Computed values

WO3 [P6] / hybrid DFT (HSE06) / cell volume per atom 14.2 Å3/atom; vs experimental value: WO3 (P21/c): volume = 13.24 Å³/atom (diffraction)
GdScWO6 [Pna21] / hybrid DFT (HSE06) / cell volume per atom 12.3 Å3/atom
KBaCuO3 [Pbca] / r2SCAN+U / cell volume per atom 18.1 Å3/atom
Mg3Pd(OH)6Cl2 [C2/m] / r2SCAN+rVV10 / cell volume per atom 11.1 Å3/atom
Ti6Sb2O [P-3m1] / DFT (r2SCAN) / cell volume per atom 15.9 Å3/atom
CaV2O4 [I41/a] / r2SCAN+U / cell volume per atom 11.7 Å3/atom; vs experimental value: CaV2O4 (Pnma): volume = 10.54 Å³/atom (diffraction)
Na3LaB2S6 [P21/c] / hybrid DFT (HSE06) / cell volume per atom 23.0 Å3/atom
LiScAl2 [P4/mmm] / r2SCAN+rVV10 / cell volume per atom 17.6 Å3/atom